Zr8Si9Te8 in P-4m2 | r²SCAN+rVV10 | calculated bandgap energy: 0.00 eV
NaPt2Al in P4/mmm | r²SCAN+rVV10 | calculated bandgap energy: 0.00 eV
Ca12CuMg5Ir6O36 in P-1 | HSE06 | calculated bandgap energy: 1.54 eV
NaDyPd6O8 in Pm-3 | r2SCAN (remark: 4f levels left out) | calculated bandgap energy: 0.00 eV
lithium hexafluoroniobate (LiNbF6) in P-31c | G0W0 with spin-orbit coupling | calculated bandgap energy: 9.95 eV
K4Mo2O6S2·3H2O in C2/c | r2SCAN | calculated bandgap energy: 3.59 eV
Ga14RuSiN16 in Cm | HSE06 | calculated bandgap energy: 1.16 eV
Teflon (CF2) in Pnma | DD-r²SCANH | calculated bandgap energy: 10.26 eV
Sr16AuZr7O32 in P-1 | r²SCAN0 | calculated bandgap energy: 3.28 eV
Cs2TeO4 in Pnma | r²SCAN+rVV10 | calculated bandgap energy: 3.75 eV
K3B6O10Br in R3m | HSE06 | calculated bandgap energy: 6.65 eV
K5Bi4InSe2S8 in R-3m | DD-RSH-CAM with spin-orbit coupling | calculated bandgap energy: 1.70 eV
GdAg14Cd6GaSn6Te14Se14 in C2 | HSE06 | calculated bandgap energy: 0.67 eV
Zn6O5F2 in I-4m2 | r2SCAN | calculated bandgap energy: 1.54 eV
Sr11Ge4N6 in P4/nbm | DD-r²SCANH with spin-orbit coupling | calculated bandgap energy: 0.57 eV
RbRa27In24OSe19 in Cm | r²SCAN+rVV10 | calculated bandgap energy: 0.00 eV
Hf2NbC3 in P-3m1 | r2SCAN | calculated bandgap energy: 0.00 eV
EuZn7Ni8(CN)32 in P-42m | HSE06 | calculated bandgap energy: 2.10 eV
Rb6BaCa4Zr3O14 in C2 | HSEsol | calculated bandgap energy: 4.63 eV
Zn4B6O12Se in I-43m | DD-r²SCANH with spin-orbit coupling | calculated bandgap energy: 7.62 eV [measured: band gap = 4.42 eV (optical)]
Si2As2H7 in P-1 | r2SCAN | calculated bandgap energy: 2.94 eV
MgB2C2 in Cmce | GW (G0W0 from r²SCAN) | calculated bandgap energy: 2.02 eV
CsSbSe2 in P21/c | HSE06 | calculated bandgap energy: 1.92 eV
Li2Sr2Mg2SiTe3 in P-3m1 | DD-r²SCANH with spin-orbit coupling | calculated bandgap energy: 1.51 eV
NaMo3Se3 in P63/m | r²SCAN+rVV10 | calculated bandgap energy: 0.22 eV
Sr2ZrGeO6 in Pnma | HSE06 | calculated bandgap energy: 5.24 eV
ordered Hf1.5Zr1.5Mo2N3S4Br2F in R3 | HSE06 | calculated bandgap energy: 2.27 eV
Zn3Al6SiP4Se8 in P2 | HSE06 | calculated bandgap energy: 2.76 eV
GdBeAlO4 in Pnma | HSE06 | calculated bandgap energy: 6.36 eV
Ti3Sn2N2 in R-3m | PBEsol | calculated bandgap energy: 0.00 eV
TaZnAl2 in P4/mmm | r2SCAN | calculated bandgap energy: 0.00 eV
NaSr3SiS3 in Pban | r2SCAN | calculated bandgap energy: 1.22 eV